First-principles data

formula; symmetry; method; result; measured
Hf3Ti2O10; I4/mmm; rSCAN; mean electron mass 2.14 electron masses; -
GeSe; P6_3mc; GGA-PBEsol; volume 27 Å³ per atom; GeSe (Pnma): volume = 22.91 Å³/atom (diffraction)
cubic CsSnCl3; Pm-3m; PBEsol+D3(BJ); volume 33 Å³ per atom; volume = 33.35 Å³/atom (diffraction)
ZrSnS4; P-4m2; PET-OMat-S (machine-learned potential); energy of formation -0.8 eV per atom; -